DFT results

Task: estimate the DFT-HSE06 result for CoRuSc6(100) surface (I4/mmm) (4.4 Å film).
Answer: calculated band-gap energy 0.0 eV

Task: estimate the DFT-r2SCAN result for AuCu2NiSn2 (C2/m).
Answer: calculated band-gap energy 0.0 eV

Task: estimate the DFT-r2SCAN result for ordered CdSe0.6Te0.4 (R3m).
Answer: calculated band-gap energy 0.6 eV
Experimentally, CdSe0.6Te0.4 (hexagonal, P63mc) has a band gap of 1.55 eV (film, optical absorption).

Q: What does HSE03 give for Ag2InY3 (P4/mmm)?
A: The calculated band-gap energy is 0.0 eV.

Task: estimate the DFT-PBEsol result for Ni4P2Ti(001) surface (P4_2/mnm) (3.5 Å film).
Answer: calculated band-gap energy 0.0 eV

Task: estimate the DFT-HSE06 result for PSbSr2Zn (Ima2).
Answer: calculated band-gap energy 0.9 eV

Task: estimate the DFT-HSE06 result for Ni2YZn(001) surface (Pmma) (13.0 Å film).
Answer: calculated band-gap energy 0.0 eV

Task: estimate the DFT-PBEsol result for B4Mn2Mo(100) surface (Immm) (4.5 Å film).
Answer: calculated band-gap energy 0.0 eV

Q: What does optB88-vdW give for the (100) surface of YPt5Al2 (I4/mmm) (8.1 Å film)?
A: The calculated band-gap energy is 0.0 eV.

Task: estimate the DFT-HSE06 result for O5SeSn (C2/c).
Answer: calculated band-gap energy 3.8 eV

Task: estimate the HISS result for a (110) thin film of Al2CrMn (about 10 Å thick).
Answer: calculated band-gap energy 0.0 eV

Q: What does mBJ give for LaMo2N6Y (Pm)?
A: The calculated band-gap energy is 1.7 eV.

Task: estimate the DFT-HSE06 result for chalcopyrite BeSiAs2 (I-42d).
Answer: calculated band-gap energy 1.6 eV

Task: estimate the HSE06+D3 result for a nanosheet of ordered HfS0.2Se1.6Te0.2 (Cm) (1 layer).
Answer: calculated band-gap energy 1.2 eV

Task: estimate the N12-SX result for the (110) surface of Ge2Si3 (C2/c) (9.4 Å film, hydrogen-capped).
Answer: calculated band-gap energy 2.1 eV

Task: estimate the evGW0@r²SCAN result for ordered In0.5Al0.5P0.25As0.75 (P-4m2).
Answer: calculated band-gap energy 1.8 eV

Task: estimate the HISS+SOC result for AuBrCa2O2(11-20) surface (R-3m) (9.4 Å film).
Answer: calculated band-gap energy 3.7 eV

Task: estimate the MS-PBEl result for the (10-10) surface of Sc2HfZn6 (P6/mmm) (19.3 Å film).
Answer: calculated band-gap energy 0.0 eV

Q: What does DFT-HSE06 give for AlGa3Te10 (Cm)?
A: The calculated band-gap energy is 1.3 eV.

Task: estimate the r²SCAN+D3(BJ)-ATM+SOC result for IrMgRuTa (F-43m) (remark: doubtful: the gap is so narrow that the bands may be crossed or inverted).
Answer: calculated band-gap energy 0.1 eV

Task: estimate the DFT-HSE06 result for Ga2HgPo4(101) surface (I-42m) (11.0 Å film).
Answer: calculated band-gap energy 1.1 eV

Q: What does DFT-HSE06 give for Cu2Pt(001) surface (I4_1/amd) (11.1 Å film)?
A: The calculated band-gap energy is 0.0 eV.

Task: estimate the DFT-HSE06 result for a (001) thin film of Al2CoHf (about 13 Å thick (on the ordered crystal's own axes), with In for the outermost Al).
Answer: calculated band-gap energy 0.0 eV

Task: estimate the DFT (LDA) result for a (110) film of SrSiAs2 (about 10 Å thick (on the ordered crystal's own axes), with Bi for the outermost As).
Answer: calculated band-gap energy 0.9 eV

Task: estimate the DFT-HSE06 result for MoRu2Si (P4/mmm).
Answer: calculated band-gap energy 0.0 eV

Q: What does r²SCAN+rVV10 give for a nanosheet of Hf3Se10Ta2 (C2/m) (1 layer)?
A: The calculated band-gap energy is 0.0 eV.

Q: What does DFT-PBEsol give for pyrite-type FeTe2(001) surface (12.4 Å film) (remark: doubtful: the gap is so narrow that the bands may be crossed or inverted)?
A: The calculated band-gap energy is 0.0 eV.
In the lab, bulk FeTe2 (Pnnm) shows a band gap of 0.92 eV (thermal gap).

Q: What does DFT-HSE06 give for Ta3Ru (Fm-3m)?
A: The calculated band-gap energy is 0.0 eV.

Q: What does DFT-HSE06 give for the (100) surface of IrSi (P21/c) (16.8 Å film)?
A: The calculated band-gap energy is 0.0 eV.

Q: What does DFT-HSE06 give for ordered Ba0.5Sr0.5MgBi2(100) surface (I4mm) (9.3 Å film)?
A: The calculated band-gap energy is 0.2 eV.

Q: What does CAM-B3LYP give for alpha-BaHfO8P2?
A: The calculated band-gap energy is 10.0 eV.

Q: What does DFT-HSE06 give for HgSe(100) surface (Pmmn) (6.5 Å film)?
A: The calculated band-gap energy is 1.4 eV.
In the lab, bulk HgSe (F-43m) shows a band gap of 0.0 eV (zero-gap material).